Calculated properties

Task: estimate the PET-MAD-S 1.6 (machine-learned potential) result for CuTe2S (space group Cm).
Answer: cell volume per atom 24.2 Å³/atom

Task: estimate the GGA-PBEsol result for Lu2AlSn3O6 (space group C2/m) (on the lattice of Lu2ScSn3O6).
Answer: mean nearest-neighbour (NN) spacing 2.126 Å and ⟨d⟩ from the Al site to its 6 NNs 1.998 Å

Q: What does MACE-MPA-0 (machine-learned potential) give for GaBaPO (space group P3m1)?
A: The softest optical mode frequency at q = 0 (negative if unstable) is 86.52 cm^-1.

Q: What does GFN1-xTB (tight binding) give for Ga4Al4P3As4Sb (space group Pm)?
A: The cell volume per atom is 22.9 Å³/atom.

Task: estimate the HSE06 result for CaLiBi (space group I4/mmm).
Answer: cell volume per atom 27.8 Å³/atom

Task: estimate the GGA-PBEsol result for Ni6Lu2YCa3 (space group Cmmm).
Answer: compression modulus 68 GPa

Q: What does HSE06 give for GaAlB2P4 (space group Amm2) (-3% biaxial strain in the (001) plane)?
A: The cell volume per atom is 15.0 Å³/atom.

Q: What does LDA give for V2TiScP2 (space group I4mm)?
A: The density of states within about 0.2 eV of the Fermi energy is 0.399 states/eV per atom.

Q: What does HSE12s give for NiV (space group P2_1/m) (uniaxially strained by +0.8% along [010])?
A: The computed VBM–CBM gap is 0.00 eV.

Q: What does r²SCAN give for Zn3Sn2O5 (space group R3m)?
A: The cell volume per atom is 14.3 Å³/atom.

Q: What does LAK give for ZrSnGe2O7 (space group C2) (remark: doubtful: it includes the strain energy of another functional's geometry)?
A: The heat of formation is -2.27 eV atom⁻¹.

Task: estimate the GGA-PBEsol result for CuYBaS3 (space group Cmcm) (+2.25% [001]/[010] shear strain) (remark: doubtful).
Answer: mean electronic dielectric constant ε∞ 7.006 and directionally averaged long-wavelength refractive index 2.647

Q: What does PET-MAD-S 1.6 (machine-learned potential) give for GaSnSr2Si (space group Pm)?
A: The cell volume per atom is 27.6 Å³/atom.

Task: estimate the r²SCAN result for Ru2ZrGe (space group P4/mmm) (remark: doubtful: the k-mesh, or the interpolation on it, may be too coarse).
Answer: CTE perpendicular to c at 300 K 7.246 ×10⁻⁶ K⁻¹ and c-axis coefficient of thermal expansion (CTE) at 300 K 9.373 ×10⁻⁶ K⁻¹

Q: What does HSE06 give for TiGeO4 (space group I-4m2)?
A: The computed minimum direct band gap is 4.284 eV.

Task: estimate the MACE-MPA-0 (machine-learned potential) result for PtNiCu2 (space group P4/mmm).
Answer: heat of formation -0.07 eV atom⁻¹

When unstrained CdSnO3 (ilmenite, R-3) is measured, a = 5.454, c = 14.968 Å. When unstrained CdSnO3 (perovskite type, Pnma) is measured, the density is 7.615 g/cm³ (X-ray cell volume).
Q: What does r²SCAN give for ilmenite CdSnO3 (space group R-3) (+1.5% uniaxial strain along [11-20])?
A: The a is 5.471 Å, the unit-cell parameter c is 14.96 Å, the density ρ is 7.099 g cm⁻³, the mean nearest-neighbour (NN) spacing is 2.089 Å, the distance from tin to the closest atom in its first coordination shell is 2.051 Å and the longest Sn–X distance (X = first-shell neighbor) is 2.124 Å.

Q: What does PET-OMat-S (machine-learned potential) give for BiLuRb2S4 (space group P2/m) (under 4 GPa pressure) (remark: without LO-TO splitting)?
A: The highest Γ-point phonon frequency is 280 cm^-1.

Q: What does r²SCAN give for CsLiSO4 (space group F-43m) (remark: without LO-TO splitting)?
A: The highest Γ-point phonon frequency is 1124 cm^-1.

Task: estimate the LDA result for MoIr (space group P4/mmm).
Answer: density of states within about 0.2 eV of the Fermi energy 0.506 states/eV per atom and mean Fermi velocity ⟨vF⟩ 7.607 10⁵ m/s

Task: estimate the r2SCAN+D3(BJ) result for Bi2AsP5S12 (space group Pm).
Answer: orientationally averaged effective hole mass (harmonic average) 0.832 m0 and maximum phonon frequency at Γ (simulation cell) 525.6 cm^-1

Q: What does GGA-PBEsol give for InSbF6 (space group C2/m) (remark: doubtful)?
A: The me* is 0.54 m0.

Task: estimate the PET-OMAD-S (machine-learned potential) result for InScS2 (space group R-3m).
Answer: cell volume per atom 21.6 Å³/atom

Q: What does LDA give for CaRb2I3Cl (space group Immm) (remark: doubtful)?
A: The orientationally averaged effective hole mass (harmonic average) is 1.176 m0.

Q: What does MACE-MPA-0 (machine-learned potential) give for CaZn4O5 (space group C2/m)?
A: The isotropic shear modulus μ (Hill approximation) is 54.39 GPa, the aggregate Young's modulus Y (VRH) is 144.8 GPa, the ν (Hill average) is 0.331, the isotropic aggregate VP is 6.103 km/s, the transverse sound velocity vt of the polycrystalline aggregate is 3.069 km/s and the θD from the mean sound velocity is 461.1 K.

Q: What does GGA-PBEsol give for Cd2Mg2NaP3 (space group R-3m)?
A: The softest optical mode frequency at q = 0 (negative if unstable) is 52.97 cm^-1.

Q: What does r²SCAN give for PbSn4Si3 (space group R3m) (in the Sn4GeSi3 lattice)?
A: The softest optical mode frequency at q = 0 (negative if unstable) is 23.61 cm^-1.

Task: estimate the revTPSS result for AuPt2Hf3 (space group P4/mmm).
Answer: computed VBM–CBM gap 0.00 eV

Task: estimate the PET-OMAD-S (machine-learned potential) result for MgAg2GeS4 (space group I-42m).
Answer: softest optical mode frequency at q = 0 (negative if unstable) 53.79 cm^-1

Measurements on MgSiN2 (wurtzite-derived orthorhombic, Pna21) at ambient pressure find a highest zone-centre phonon of 1026 cm⁻¹ (powder, Raman).
Task: estimate the r²SCAN result for chalcopyrite MgSiN2 (under 10 GPa pressure) (remark: without LO-TO splitting).
Answer: highest Γ-point phonon frequency 929 cm^-1

Q: What does GGA-PBEsol give for Zn4Cu6VTa (space group I4/mmm) (under 10 GPa pressure)?
A: The density of states within about 0.4 eV of the Fermi energy is 0.465 states/eV per atom.

When SiO2 (amorphous) is measured, the electronic permittivity is 2.13 (293 K, square of refractive index). When SiO2 (quartz (amethyst), P3121) is measured, the size of the birefringence is 0.009 (single crystal). When SiO2 (quartz) is measured, the refractive index is 1.544 (at 589 nm, uniaxial crystal).
Task: estimate the GGA-PBEsol result for SiO2 (space group I-42d).
Answer: mean electronic dielectric constant ε∞ 2.238, directionally averaged long-wavelength refractive index 1.496 and signed birefringence (nε − nω) 0.003